compound & space group & system & method & remark & result & experimental value \\
\hline
FePtNi6 & Cmcm & +1.5% biaxial strain in the (010) plane & r2SCAN & - & magnetic moment 1.0 Bohr magnetons per atom & - \\
monoclinic sodium manganese tin fluoride (NaMn2SnF9) & #15 & - & PBE+U & - & maximum local spin moment 3.880 Bohr magnetons & - \\
rhombohedral iron oxide (Fe2O3) & #167 & uniaxial strain ε = +1% along [11-20] & CHGNet 0.3.0 (machine-learned potential) & - & mean atomic volume 11 A^3/atom & unstrained Fe2O3 (R-3c): volume = 10.06 Å³/atom (diffraction) \\
La6ZnPbC2 & P4/mmm & - & SevenNet-l3i5 (machine-learned potential) & without LO-TO splitting & highest optical phonon frequency at Γ 325 1/cm & - \\
monoclinic hafnium tin sulfide (HfSn3S8) & #10 & under biaxial strain of +0.5% in the (001) plane & PET-OMAD-S+D3(BJ) (machine-learned potential) & - & mean atomic volume 21 A^3/atom & - \\
monoclinic gallium aluminum arsenide (Ga2AlAs3) & #8 & uniaxial strain ε = -1% along [100] & MACE-MPA-0 (machine-learned potential) & - & energy relative to the unstrained structure 0.702 meV atom⁻¹; uniaxial stress (tension positive) -0.953 GPa & - \\
orthorhombic tungsten cobalt platinum phosphide (W2CoPtP2) & #31 & -1.5% biaxial (001) strain at constant perpendicular cell length & vdW-DF & - & DOS near EF (about ±0.4 eV) 0.608 states/eV per atom & - \\
orthorhombic magnesium cobalt oxide (MgCoO2) & #26 & under biaxial strain of -0.75% in the (001) plane & PBEsol & - & magnetic moment 0.0 Bohr magnetons per atom & - \\
spinel Y2CdS4 & Fd-3m & +1.5% biaxial strain in the (001) plane & PBEsol & - & mean atomic volume 25 A^3/atom & - \\
rhombohedral intermetallic ScPt2In3 & #160 & - & PET-OMat-S (machine-learned potential) & - & mean atomic volume 22 A^3/atom & - \\
rhombohedral TiBaO3 & - & under biaxial strain of +1% in the (0001) plane & RPBE & - & theoretical direct band gap 2.826 eV & unstrained TiBaO3 (tetragonal, P4mm): smallest direct gap = 3.13 eV (single crystal, 298 K, from k^2 extrapolation, optical absorption edge) \\
orthorhombic PTaO4 & #65 & - & PBEsol & - & mean atomic volume 9 A^3/atom & - \\
rhombohedral hafnium zirconium titanium nitride (Hf2ZrTi2N5) & #160 & - & LDA & - & length of lattice vector a 3.092 Å; unit cell dimension c 37.78 Å; ρ_calc 9.779 g/cm³; avg. NN distance rNN 2.170 Å; min. Hf–1NN distance 2.198 Å; longest Hf bond length in the first coordination shell 2.224 Å & - \\
ScGa3O6 & P-3m1 & - & PBEsol & - & E_f -2.3 eV atom⁻¹ & - \\
cubic lithium fluoride (LiF) & #216 & - & LDA & - & E_f -3.2 eV atom⁻¹ & LiF (Fm-3m): formation enthalpy = -616 kJ/mol (298 K) \\
monoclinic SiGe5P8 & #6 & - & PBE & - & mean atomic volume 23 A^3/atom & - \\